Computed values

Ag$_2$SnBiTe$_4$ (Imma, #74), Imma configuration, 62% heteroatomic pairs / DFT (PBEsol) / volume 28 Å³/atom
Co$_4$Ag (R$\bar{3}$m, #166) / MACE-MPA-0 (machine-learned potential) (remark: without LO-TO splitting) / highest zone-center phonon 221 cm-1
Sn$_2$HgZn$_2$Te$_5$ (R3m, #160) / DFT-LDA (remark: doubtful: it includes the strain energy of another functional's geometry) / formation energy -0.1 eV/atom
ZnZr$_3$C$_2$ (P6$_3$/mmc, #194) / r2SCAN meta-GGA / formation energy -0.8 eV/atom
Ru4CoIr7 (C2) / DFT-LDA / density of states within about 0.4 eV of the Fermi level 0.977 states/eV per atom
TiSiO4 (I-4m2) / AM05 / calculated smallest direct gap 2.346 eV
Sn3S5Te (P3m1) / r²SCAN+D3(BJ) / volume 24 Å³/atom
Cu$_2$ZrTe$_3$ (Imm2, #44) / PET-OMat-S (machine-learned potential) / formation energy -0.3 eV/atom
ZnTe (P6422) / MACE-MPA-0 (machine-learned potential) / volume 27 Å³/atom [measured: ZnTe (F-43m): volume 28.08 Å³/atom (diffraction)]
YZnSn$_2$ (P4/nmm, #129), uniaxially strained by +2.4% along [100] / r2SCAN meta-GGA / density of states within about 0.2 eV of the Fermi level 0.376 states/eV per atom / energy relative to the unstrained cell 3.713 meV/atom / uniaxial stress, positive in tension 2.249 GPa
Li$_2$TlGaSe$_4$ (I$\bar{4}$2m, #121), [001]–[110] shear strain: +3% / HSE06 hybrid DFT / calculated smallest direct gap 1.567 eV / hole mass (harmonic mean over directions) 0.418 m_e / energy relative to the unstrained cell 1.347 meV/atom / shear stress 0.574 GPa
MgHg$_2$ZnTe$_4$ (R3m, #160), R3m configuration, 10% heteroatomic pairs / HSE06 hybrid DFT / calculated band gap 0.6 eV
PbAs (P$\bar{3}$m1, #164) / optPBE-vdW / density of states within about 0.2 eV of the Fermi level 0.375 states/eV per atom / mean Fermi velocity 6.068 10⁵ m/s / energy relative to the C2/m structure 131.5 meV/atom
Ni5GaP (P4/mmm), +0.8% biaxial strain in the (100) plane / r2SCAN meta-GGA / lattice constant c 6.209 Å / density 8.244 g/cm³ / mean distance to the nearest neighbour 2.304 Å / shortest distance from P to its first shell of neighbours 2.209 Å / longest distance from P to its first shell of neighbours 2.228 Å / strain normal to the (100) plane -0.791 %
La$_2$Ti$_2$O$_5$Se$_2$ (I4/mmm, #139) / HSE06 hybrid DFT / calculated smallest direct gap 1.309 eV / median energy of the optical transitions 6.293 eV
WNi7 (Fm-3m), +1.6% uniaxial strain along [111] / LDA (VWN) / calculated band gap 0.0 eV